First-principles data

r2SCAN predicts that PdMgTb (P-62m) has a bulk modulus of 76 GPa.
r²SCAN+rVV10 gives Mg7Zn2As2Te6 (P-3m1) a bulk modulus of 57 GPa.
r2SCAN predicts that PbS2 (lead(IV) sulfide) (I4/mcm) has a bulk modulus of 58 GPa.
PBEsol predicts that AlNbTe2 (P-3m1) has a bulk modulus of 55 GPa.
r2SCAN gives Sn2ZnCdO6 (Ibca) a bulk modulus of 163 GPa.
r2SCAN predicts that Zr9C2N4 (P-3c1) has a bulk modulus of 197 GPa.
r2SCAN gives TaCu2AgTe2S2 (P2) a bulk modulus of 33 GPa.
r2SCAN gives LiMoO2 (P-1) a bulk modulus of 166 GPa.
r2SCAN predicts that Ga2ZnSiP4 (I-42m) has a bulk modulus of 91 GPa.
r2SCAN gives SnAl3ZnN5 (I-4) a bulk modulus of 183 GPa.
r2SCAN predicts that Hf2Sc3N5 (R-3m) has a bulk modulus of 237 GPa.
r2SCAN predicts that La7Pd3 (P63mc) has a bulk modulus of 43 GPa.
PBEsol predicts that PdBa (P63/mmc) has a bulk modulus of 44 GPa.
r2SCAN gives GaScO3 (P63/mmc) a bulk modulus of 204 GPa.
r2SCAN gives MoTaZr2Ba24O32 (P4/mmm) a bulk modulus of 80 GPa.
r²SCAN+rVV10 gives Hf2ON2 (P1) a bulk modulus of 231 GPa.
r2SCAN gives CsSiC3 (P-3m1) a bulk modulus of 72 GPa.
r2SCAN predicts that BiS3Cl3 (P-3) has a bulk modulus of 6 GPa.
r2SCAN predicts that Be3MgTe4 (I-42m) has a bulk modulus of 53 GPa.
r2SCAN gives Ta2TiSi2B4 (Immm) a bulk modulus of 252 GPa.
r2SCAN gives Sr6ScAl(BO3)6 (R-3) a bulk modulus of 99 GPa.
r²SCAN+rVV10 predicts that AgAl3P2Te2 (P-4m2) has a bulk modulus of 67 GPa.
r²SCAN+D4 gives VRa2O2N2H (Pnma) a bulk modulus of 65 GPa.
r2SCAN gives cubic perovskite strontium germanate a bulk modulus of 193 GPa. When SrGeO3 (Pm-3m) is measured, the bulk modulus is 203 GPa (powder, synchrotron X-ray diffraction at 22-55 GPa).